Simulation summary

Calculations on Pb3MgSnS5 (space group I4mm) (with the lattice vectors of Pb3CdSnS5) with PBEsol yield a theoretical lowest direct bandgap of 0.402 eV.
With HSE06@PBE, we obtain for ordered GaSe0.5S0.5 (space group R3m) a theoretical lowest direct bandgap of 1.867 eV.
With PBEsol, we obtain for Cd3ZnS3Se (space group P3m1) a theoretical lowest direct bandgap of 0.662 eV.
Calculations on rock salt LiCl (space group Fm-3m) (+1% axial strain in the [111] direction) with HSE06 yield a theoretical lowest direct bandgap of 7.575 eV. In the lab, unstrained LiCl (Fm-3m) shows a band gap of 9.4 eV.
Calculations on Pb2HfTiO6 (space group P4mm) (+1.6% equibiaxial strain in (001)) with PW91 yield a theoretical lowest direct bandgap of 1.942 eV.
With PBEsol, we obtain for In4AlAs5 (space group Cm) (remark: doubtful: the gap is so narrow that the bands may be crossed or inverted) a theoretical lowest direct bandgap of 0.141 eV.
With PBE, we obtain for MgCdHF3 (space group Cmcm) (+1.5% equibiaxial strain in (001)) a theoretical lowest direct bandgap of 4.589 eV.
With PBEsol, we obtain for TiSi3O8 (space group P3m1) (+2.4% axial strain in the [1-100] direction) a theoretical lowest direct bandgap of 4.359 eV.
Calculations on Be2Zn2STe3 (space group Cm) with PBE0@PBE yield a theoretical lowest direct bandgap of 2.883 eV.
Calculations on arsenopyrite (FeAsS) with r2SCAN yield a theoretical lowest direct bandgap of 1.064 eV. Experimentally, it has a band gap of 0.78 eV.
With PW91, we obtain for MgCdSn2O6 (space group R3) (-1% equibiaxial strain in (0001)) a theoretical lowest direct bandgap of 1.794 eV.
With rSCAN, we obtain for a 2D form of InBr3 a theoretical lowest direct bandgap of 3.554 eV.